{"formula": "tetragonal NbCu₄", "sg": "I4/m", "xc": "DFT-r2SCAN", "ρ [g cm⁻³]": 8.985, "average nearest-neighbor distance [Å]": 2.474, "unit cell dimension a [Å]": 5.682, "c [Å]": 3.974, "⟨dNN⟩ (Nb site, 12-fold coordination) [Å]": 2.652}
{"formula": "Ga5AlAs4Sb2", "sg": "Pmm2", "xc": "MACE-MPA-0 (machine-learned potential)", "lowest optical phonon frequency at Γ (imaginary shown as negative) [cm⁻¹]": 43.81}
{"formula": "rhombohedral ordered HgSe₀.₄Te₀.₆", "sg": "R3m", "xc": "DFT-r2SCAN", "remark": "without LO-TO splitting", "highest Γ-point phonon frequency [cm⁻¹]": 166}
{"formula": "2H-aluminum nitride", "case": "+0.5% axial strain in the [0001] direction", "xc": "DFT-PBEsol", "lowest optical phonon frequency at Γ (imaginary shown as negative) [cm⁻¹]": 233.6, "mean phonon thermal conductivity κph at a temperature of 300 K [W m⁻¹ K⁻¹]": 299.8, "κ_lat ⊥ c at 300 K [W m⁻¹ K⁻¹]": 311.3, "lattice thermal conductivity in the c direction at 300 K [W m⁻¹ K⁻¹]": 276.8, "mean phonon thermal conductivity κph at 300 K, excluding phonon-isotope scattering [W m⁻¹ K⁻¹]": 300.1, "observed": "unstrained AlN (P63mc): thermal conductivity 285 W/(m K) (295 K); unstrained AlN (wurtzite, P63mc): thermal conductivity 2.85 W/(cm K) (300 K, highest measured value)"}
{"formula": "monoclinic ordered In₀.₂Al₀.₈P", "sg": "Cm", "xc": "DFT-PBEsol", "incompressibility [GPa]": 83}
{"formula": "red zinc diphosphide", "xc": "DFT-PBEsol", "remark": "without LO-TO splitting", "highest Γ-point phonon frequency [cm⁻¹]": 475}
{"formula": "rhombohedral Ti₄ZrV₃C₄", "sg": "R3m", "xc": "DFT-PBEsol", "incompressibility [GPa]": 158}
{"formula": "Pb3Si5", "sg": "I-42m", "xc": "DFT-HSE06", "remark": "without LO-TO splitting", "highest Γ-point phonon frequency [cm⁻¹]": 451}
{"formula": "tetragonal CsNaPdH₂", "sg": "I4mm", "case": "ε_biax = -0.75% in the (001) plane", "xc": "DFT-HSE06", "calculated VBM–CBM gap [eV]": 0.82}
{"formula": "orthorhombic Ti₃Os", "sg": "Immm", "xc": "MACE-MPA-0 (machine-learned potential)", "remark": "without LO-TO splitting", "highest Γ-point phonon frequency [cm⁻¹]": 223}
{"formula": "tetragonal CuAl₃P₂Te₂", "sg": "P4̄m2", "xc": "HISS", "cell volume per atom [Å3/atom]": 23.6}
{"formula": "hcp Ag", "sg": "P63/mmc", "case": "+6.75% shear strain between [0001] and [11-20]", "xc": "SCC-DFTB (tight binding)", "remark": "without LO-TO splitting", "highest Γ-point phonon frequency [cm⁻¹]": 107}